First-principles data

At the HSE06 hybrid DFT level, AgBSe2 (I-42d, No. 122) shows a calculated smallest direct gap of 2.643 eV.

According to HSE06 hybrid DFT, the AgF2Rb(10-10) surface (R-3m, No. 166) (3.5 Å thick film) has a calculated smallest direct gap of 4.053 eV.

At the HISS level, the half-Heusler HfPbPt(110) surface (4.5 Å thick film) shows a calculated smallest direct gap of 0.547 eV.

At the HISS level, As2NaPb2Rb (P3m1, No. 156) shows a calculated smallest direct gap of 0.788 eV.

According to HISS, a 2D slab of MgO6Sn4Zn (Cm, No. 8) (2L) has a calculated smallest direct gap of 2.442 eV.

At the HSE06+D3 level, a 2D slab of Br2FY (P63/mmc, No. 194) (2L) shows a calculated smallest direct gap of 5.201 eV.

According to r2SCAN meta-GGA, InS2Sc (R-3m, No. 166) has a calculated smallest direct gap of 1.551 eV.

At the HSE06+D3 level, a 2D slab of At2Cd (R-3m, No. 166) (4L) shows a calculated smallest direct gap of 2.375 eV and a hole mass (harmonic mean over directions) of 0.559 m_e.

At the DFT (PBEsol) level, the Mg2SSe(100) surface (Pmmn, No. 59) (5.6 Å thick film) shows a calculated smallest direct gap of 0.438 eV.

At the DFT (PBEsol) level, CCdN2 (I-42d, No. 122) shows a calculated smallest direct gap of 2.859 eV.

At the HISS level, the AgGaTe2(010) surface (P21/c, No. 14) (8.2 Å thick film) shows a calculated smallest direct gap of 2.256 eV. Experiment gives bulk AgGaTe2 (I-42d) a band gap of 1.32 eV.

According to HISS, a sheet of Ga4TeSeS2 (Pm) (3 layers) has a calculated smallest direct gap of 2.135 eV.

According to HISS+SOC, BaFMgP (P4/nmm, No. 129) has a calculated smallest direct gap of 2.715 eV.

At the HSE06+D3 level, a 2D slab of AlIn2Se3 (P1, No. 1) (2L) shows a calculated smallest direct gap of 2.391 eV.

According to DFT (PBEsol), the Cs2I6Th(111) surface (Fm-3m, No. 225) (20.6 Å thick film) has a calculated smallest direct gap of 3.033 eV.

At the HSEsol level, the AgRb2S4Ta(010) surface (Fddd, No. 70) (16.9 Å thick film) shows a calculated smallest direct gap of 2.885 eV.

According to HSE06 hybrid DFT, the AsIn5Sb4(100) surface (I-4, No. 82) (10.2 Å thick film) (remark: doubtful: the cells may differ in a second way, such as a distortion that only some of them made, so their differences needn't come from the stated change) has a calculated smallest direct gap of 1.373 eV.

At the HSE06 hybrid DFT level, the HgMg2Se4Zn(100) surface (I-42m, No. 121) (5.9 Å thick film) shows a calculated smallest direct gap of 1.489 eV.

At the r2SCAN-L level, the B-O5Ta2(001) surface (C2/c, No. 15) (10.7 Å thick film) shows a calculated smallest direct gap of 3.136 eV. Experiment gives bulk O5Ta2 (Amm2) a band gap of 4.0 eV (powder, diffuse reflectance).

According to HSE12s, a 2D slab of Cl2NbSe2 (P-1, No. 2) (thickness 1 layer) has a calculated smallest direct gap of 2.139 eV.

At the HSE06 hybrid DFT level, the GeN2OSi(010) surface (Cc, No. 9) (5.6 Å thick film) shows a calculated smallest direct gap of 3.584 eV.

At the HSE06 hybrid DFT level, the Al2AsInP2(010) surface (Cm, No. 8) (10.0 Å thick film) shows a calculated smallest direct gap of 1.990 eV.

At the DFT (PBEsol) level, Cl2KTl (R3m, No. 160) shows a calculated smallest direct gap of 3.757 eV.

According to HSE06 hybrid DFT, the Ge2Sb2SeTe4(010) surface (Cm, No. 8) (11.8 Å thick film) has a calculated smallest direct gap of 1.208 eV. Measurements on Ge2Sb2SeTe4 (alloy, R-3m) find a band gap of 0.59 eV (film, FTIR reflectance and ellipsometry).